{"formula": "Cs₂Na₂PBr", "sg": "P4mm, tetragonal", "xc": "HSE06", "calculated widest gap near the Fermi level [eV]": 1.007, "calculated gap between filled and empty levels [eV]": 1.007}
{"formula": "Y2Pt2SnGe", "sg": "P-4m2", "xc": "PBEsol", "volume [Å³ per atom]": 22.6}
{"formula": "cadmium zinc telluride CdZnTe₂", "sg": "R3m, rhombohedral", "case": "neutral Cd on the Te site (next to 3 Cd and 1 Zn), vs. pure elements, 28 atoms/cell", "xc": "PET-OMat-S (machine-learned potential)", "formation energy [eV]": 2.68}
{"formula": "rock-salt indium nitride (110)", "sg": "Fm-3m, cubic", "case": "11.5-Å-thick slab", "xc": "PBE", "work function [eV]": 4.27}
{"formula": "Si₃Ge₅", "sg": "P-43m, cubic", "xc": "PBE", "shear modulus (Hill average) [GPa]": 52.70, "Young's modulus (Hill average) [GPa]": 126.6, "energy of mixing from Si and Ge in the Fd-3m structure [meV/atom]": 29.18, "Poisson's ratio (Hill average)": 0.201, "Vickers hardness (empirical estimate) [GPa]": 7.958, "longitudinal speed of sound in a polycrystal [km/s]": 5.855}
{"formula": "Ni7Sn4", "sg": "P-6m2", "xc": "AM05", "density of states within about 0.4 eV of the Fermi level [states/eV per atom]": 0.594}
{"formula": "platinum palladium nickel germanide PtPd₂NiGe₄", "sg": "Pm, monoclinic", "case": "As dopant on a Ge site (next to 2 Ni, 3 Pd and 1 Pt), with 12.5% arsenic", "xc": "r2SCAN", "density of states within about 0.4 eV of the Fermi level [states/eV per atom]": 0.322}
{"formula": "GeSi₅", "sg": "I-4m2, tetragonal", "case": "As dopant on a Si site (site 1 of 3), site fraction 1/25", "xc": "GFN1-xTB (tight binding)", "remark": "doubtful: the k-points may have missed a band edge, or a crossing of bands", "calculated widest gap near the Fermi level [eV]": 0.530}
{"formula": "reidite (zirconium silicate)", "case": "neutral vacant Zr site, supercell of 24 atoms", "xc": "PBEsol", "remark": "doubtful: the moment doesn't fit the electron count, so bands are partly filled on this k-mesh", "net spin moment of the cell [μB]": 2.899, "largest spin moment on one atom [μB]": 0.762}
{"formula": "hafnium zirconium nitride HfZr₃N₄", "sg": "Pm-3m, cubic", "case": "B dopant on a N site (next to 6 Zr), site fraction 1/16", "xc": "PBEsol", "lattice constant a [Å]": 4.557, "mean distance from the doped site to its 6 nearest neighbours [Å]": 2.288, "change in volume per atom [%]": 1.194}
{"formula": "indium gallium aluminum oxide In₂GaAlO₆", "sg": "P-6m2, hexagonal", "case": "neutral interstitial Li, vs. pure elements, 30 atoms/cell", "xc": "PET-OMat-S+D3(BJ) (machine-learned potential)", "formation energy [eV]": 0.06}
{"formula": "Li", "sg": "Fm-3m", "xc": "revPBE", "volume [Å³ per atom]": 21.1, "experimental value": "volume 21.35 Å³/atom (diffraction)"}
{"formula": "Al₂Ga₂MgZnO₈", "sg": "Imm2, orthorhombic", "xc": "PBEsol", "volume [Å³ per atom]": 9.9}
{"formula": "orthorhombic palladium diselenide (100)", "case": "12.6-Å-thick slab", "xc": "PET-MAD-S 1.6 (machine-learned potential)", "surface energy [J/m²]": 0.26}
{"formula": "ZrP₂ (zirconium diphosphide)", "sg": "Pnma, orthorhombic", "case": "Hf dopant on a Zr site, site fraction 1/8", "xc": "PET-OMat-S (machine-learned potential)", "substitution energy [eV]": 0.17}
{"formula": "hafnium niobium carbide Hf₃NbC₄", "sg": "R-3m, rhombohedral", "case": "(11-20) surface plane, 8.1-Å-thick slab", "xc": "r2SCAN", "density of states within about 0.2 eV of the Fermi level [states/eV per atom]": 0.275}